Simulation summary

| Formula | Space group | Case | expt. | Theory | Volume [Å³/atom] |
|---|---|---|---|---|---|
| NaTl-type InNa | - | (001) biaxial strain, ε = +1.2% | unstrained InNa (Fd-3m): volume 24.63 Å³/atom (diffraction) | PBE | 25.9 |
| D022 TaAl3 | I4/mmm | - | volume 15.75 Å³/atom (293 K, diffraction) | vdW-DF-cx | 15.9 |
| L12 In3Y | - | - | volume 24.33 Å³/atom (diffraction) | PBEsol | 23.8 |
| diamond (C) | - | +0.8% uniaxial strain parallel to [001] | unstrained C (Fd-3m): volume 5.67 Å³/atom (313 K, diffraction) | PBEsol | 5.6 |
| trigonal ordered Sc0.5Ga0.5N | P3m1 | (0001) biaxial strain, ε = -1% | - | r2SCAN | 12.9 |
| trigonal AlBaGeH | P3m1 | +1.6% uniaxial strain parallel to [0001] | unstrained AlBaGeH (P3m1): volume 21.32 Å³/atom (300 K, diffraction) | PBE | 21.9 |
| tetragonal Br4K2Pt | P4/mmm | (001) biaxial strain, ε = +2% | - | PET-MAD-S 1.6 (machine-learned potential) | 34.6 |
| L10 AlTi | - | - | - | PBE | 16.2 |
| tetragonal TaW | P4/nmm | 2:2 superlattice | - | PBEsol | 16.5 |
| spinel Ga2MgO4 | Fd-3m | - | - | PBEsol | 10.5 |
| B3 OZn | - | - | OZn (P63mc): volume 11.80 Å³/atom (diffraction) | PBEsol | 11.8 |
| hexagonal La2O2S | P-3m1 | - | volume 19.70 Å³/atom (diffraction) | SevenNet-l3i5 (machine-learned potential) | 20.0 |